First-principles data

Task: estimate the HSE06 hybrid DFT result for InGaI2 [Pmma].
Answer: calculated lowest direct bandgap 1.83 eV

Task: estimate the HSEsol result for sodium gold phosphide (Na$_{2}$AuP) [Cmcm].
Answer: calculated lowest direct bandgap 0.73 eV, calculated band gap with SOC 0.57 eV, D$_{calc}$ 5.40 g/cm3 and energy above the convex hull of competing phases -94 meV per atom

Q: What does HSE06 hybrid DFT give for GaBi$_{2}$Te$_{3}$Cl$_{3}$ [P31m]?
A: The calculated lowest direct bandgap is 2.36 eV and the calculated band gap with SOC is 1.47 eV.

Q: What does r2SCAN meta-GGA give for MgSbO$_{4}$H [Pm]?
A: The calculated lowest direct bandgap is 3.03 eV.

Q: What does HSE06 hybrid DFT give for α-BiI [C2/m]?
A: The calculated lowest direct bandgap is 1.16 eV.
In experiments on BiI (C2/m), the band gap is 0.17 eV (roughly, a direct gap, at 80 K, by angle-resolved photoemission, on a single crystal).

Q: What does r2SCAN meta-GGA give for orthorhombic bismuth chromite?
A: The calculated lowest direct bandgap is 2.37 eV.

Q: What does HSE06 hybrid DFT give for titanium iron nickel antimonide (Ti$_{2}$FeNiSb$_{2}$) [R3m]?
A: The calculated lowest direct bandgap is 1.68 eV.

Q: What does HSE06 hybrid DFT give for BiO2 [C2/c]?
A: The calculated lowest direct bandgap is 1.72 eV.
In the lab, it shows a band gap of 2.0 eV (powder).

Q: What does HSE06 hybrid DFT give for thallium lead cadmium selenide (Tl$_{2}$PbCdSe$_{4}$) [C2]?
A: The calculated lowest direct bandgap is 0.72 eV.

Task: estimate the HSE06 hybrid DFT result for NbLi$_{4}$S$_{2}$Cl$_{3}$ [R$\bar{3}$m].
Answer: calculated lowest direct bandgap 1.63 eV

Task: estimate the HSE06 hybrid DFT result for calcium aluminum fluoride (CaAl$_{2}$F$_{8}$) [C222].
Answer: calculated lowest direct bandgap 9.01 eV, D$_{calc}$ 2.46 g/cm3 and energy above the convex hull of competing phases 67 meV per atom

Q: What does HSE06 hybrid DFT give for silver bismuth disulfide [R$\bar{3}$m]?
A: The calculated lowest direct bandgap is 1.85 eV.